Within HSE06, CaMgSi (space group P4/nmm, no. 129) is found to have a calculated lowest direct bandgap of 0.469 eV. In experiments on CaMgSi (Pnma), the band gap is 0.26 eV (photoemission). Within GW (G0W0@r2SCAN), Cd3Zn3S2Te4 (space group P3m1, no. 156) (+3.38% shear deformation between [1-100] and [0001]) is found to have a calculated lowest direct bandgap of 1.011 eV. Within PBEsol0, MgHg3SSe2Te (space group Cm) (+2.4% biaxial strain in the (100) plane) is found to have a calculated lowest direct bandgap of 1.125 eV. YAgF4 (space group P4/mmm, no. 123) was studied in WC, where its calculated lowest direct bandgap equals 2.657 eV. quartz-type GeO2 ((0001) biaxial strain, ε = -1.5%) was studied in DD-RSH-CAM, where its calculated lowest direct bandgap equals 7.955 eV. Measurements on unstrained GeO2 (hexagonal, quartz type, P3121) find a band gap of 6.6 eV. La2CaSnO6 (space group R-3, no. 148) was studied in LDA, where its calculated lowest direct bandgap equals 4.602 eV. MgTe (space group R-3m, no. 166) (-3% [11-20] uniaxial strain) was studied in rev-vdW-DF2, where its calculated lowest direct bandgap equals 2.065 eV. Experimentally, unstrained MgTe (F-43m) has a band gap of 3.5 eV (quoted in the Experimental column of Table 1). Within DD-RSH-CAM, Cs4BeSb2 (space group R-3m, no. 166) is found to have a calculated lowest direct bandgap of 2.387 eV. Within GW (G0W0@r2SCAN), rock-salt CdS (space group Fm-3m) (+1% uniaxial strain along [110], other dimensions held) is found to have a calculated lowest direct bandgap of 2.631 eV. Experiment gives unstrained CdS (wurtzite, P63mc) a band gap of 2.5 eV (bulk). LiPbNO (space group R3m, no. 160) was studied in r2SCANh, where its calculated lowest direct bandgap equals 0.664 eV. Within PBEsol, scheelite-type YVO4 (space group I4_1/a, no. 88) (+1% [001] uniaxial strain) is found to have a calculated lowest direct bandgap of 2.781 eV. Experiment gives unstrained YVO4 (I41/amd) a band gap of 3.8 eV. Within rVV10, LuGaTe3 (space group Cmc2_1, no. 36) (at the lattice parameters of ScGaTe3) is found to have a calculated lowest direct bandgap of 0.234 eV. Within PBEsol, hexagonal CdSe ((0001) biaxial strain, ε = -0.5%) is found to have a calculated lowest direct bandgap of 0.534 eV. When unstrained CdSe (wurtzite, P63mc) is measured, the band gap is 1.75 eV (298 K). Within HSE06, Cu2SnO2 (space group C2/c, no. 15) is found to have a calculated lowest direct bandgap of 1.931 eV. Within rev-vdW-DF2, SnS (space group Cmc2_1, no. 36) (at 4 gigapascals) is found to have a calculated lowest direct bandgap of 0.497 eV. As measured, SnS (Pnma) at ambient pressure has a smallest direct gap of 1.23 eV (20 K, photoreflectance). Within HSE06, stannite Cu2ZnGeS4 (space group I-42m) (-1.5% biaxial strain in the (001) plane) is found to have a calculated lowest direct bandgap of 1.774 eV, a ΔE vs. the undeformed cell of 2.711 meV/atom and a mean in-plane stress σ∥ (positive = tensile) of -1.559 GPa. Experimentally, unstrained Cu2ZnGeS4 (stannite, I-42m) has a band gap of 2.25 eV (300 K, direct). Within HSE06, Mg2HgZn2Te5 (space group R3m) is found to have a calculated lowest direct bandgap of 1.430 eV. Within BEEF-vdW, Sn3PtS4Se2Te2 (space group P1, no. 1) (remark: doubtful: it relaxed to a cell whose proportions differ from the given one's by over 8%) is found to have a calculated lowest direct bandgap of 0.804 eV. Within SCAN, ZrRhAs (space group F-43m, no. 216) is found to have a calculated lowest direct bandgap of 1.414 eV. Within r2SCANh+SOC, Ca4Ta2O9 (space group P63/m) is found to have a calculated lowest direct bandgap of 6.061 eV. ZrGeO4 (space group I4_1md, no. 109) was studied in HSE06, where its calculated lowest direct bandgap equals 3.856 eV. brownmillerite-type Sr2In2O5 (+1.6% [100] uniaxial strain) was studied in DSH, where its calculated lowest direct bandgap equals 3.542 eV. LaGeNO2 (space group Imma) was studied in r2SCAN, where its calculated lowest direct bandgap equals 1.435 eV. Within PBE0, In3P2N (space group I-4m2, no. 119) is found to have a calculated lowest direct bandgap of 0.934 eV.